DFT results

An isolated Sn impurity in Hf4BN3 (Pm-3m, cubic) was studied in DFT (r2SCAN), where its heat of solution of Sn on B's site equals 6.90 eV, its heat of solution of Sn on B's site at saturation equals 7.60 eV and its change of volume by one atom of Sn on B's site equals 19.5 Å³.

Ca8Mn3N8 (C2/m, monoclinic) was studied in DFT (r2SCAN), where its bulk modulus equals 79 GPa.

gamma-Cu3SbS3 was studied in hybrid DFT (HSE06), where its formation energy equals -0.32 eV per atom. When Cu3SbS3 (P21/c) is measured, the formation enthalpy is -219 kJ/mol (powder, 298 K, EMF with a Cu+ solid electrolyte).

Within DFT (r2SCAN), Dy3Mn2Co7 (R-3m, rhombohedral) is found to have a formation energy of -0.15 eV per atom.

Within DFT (r2SCAN), Li8NbO6 (P-1, triclinic) is found to have a formation energy of -2.19 eV per atom.

Within DFT (r2SCAN), MgPd6Cu2 (P42/mnm, tetragonal) is found to have a formation energy of -0.25 eV per atom.

Li3SbS4 (Pmn21, orthorhombic) was studied in DFT (r2SCAN), where its formation energy equals -0.99 eV per atom.

A (100)-oriented surface of HoAsSe (Pnma, orthorhombic) was studied in DFT (r2SCAN), where its surface energy equals 0.40 J/m².

MoBe12 (I4/mmm, tetragonal) was studied in DFT (r2SCAN), where its formation energy equals -0.13 eV per atom.

Li4PdSn (P3m1, trigonal) was studied in DFT (r2SCAN), where its bulk modulus equals 40 GPa.

Within DFT (r2SCAN), Ba3Ir(CN)3 (P63/m, hexagonal) is found to have a density of 5.26 g/cm³, an energy above competing phases of -127 meV/atom and a cohesive energy of 5.83 eV/atom.

Within the study of adsorption in the RPA (on RPBE's orbitals and structures), a (001)-oriented surface of PrMgGe (I4/mmm, tetragonal) is found to have an energy of CO on one atom less that at its best other site, in the RPA of 0.15 eV.

A (20-1)-oriented surface of La3AgSn3 (C2/m, monoclinic) was studied in DFT (PBEsol), where its work function equals 2.79 eV.

Ag2HgSiTe3Se (Cm) was studied in r²SCAN+rVV10, where its volume equals 29.3 Å³ per atom.

Within r²SCAN+rVV10, a (100)-oriented surface of Sr2Sc2O5 (C2/m, monoclinic) (remark: about 1.4 eV less on a face of like energy) is found to have a semilocal electron affinity of 0.98 eV and a semilocal ionisation energy of 4.97 eV.

Within DFT (r2SCAN), ordered Sr0.5Ca0.5Be2N2 (P-3m1, trigonal) is found to have a net magnetic moment of 0.00 μB per atom.